DFT results

At the r²SCAN+rVV10 level, Sr2OTe (No. 129) shows a calculated energy gap of 2.31 eV. At the HSE level, Cu2Al2Te3Se (No. 5) shows a calculated energy gap of 2.04 eV. At the HSE level, SrB4O7 (No. 31) shows a calculated energy gap of 9.18 eV. As measured, it has an optical gap of 10.33 eV (orthorhombic Pmn21, optical absorption edge). At the HSE level, Rb2SeS2 (Cmc21) shows a calculated energy gap of 2.06 eV. According to r²SCAN, TiTa4B6 (No. 65) has a calculated energy gap of 0.00 eV. According to HSE, orthorhombic Sr2Ge (No. 62) has a calculated energy gap of 0.81 eV. According to HSE, Cd4Se3S (Pmn21) has a calculated energy gap of 1.68 eV. According to HSE, Zn2GeS4 (No. 82) has a calculated energy gap of 3.11 eV.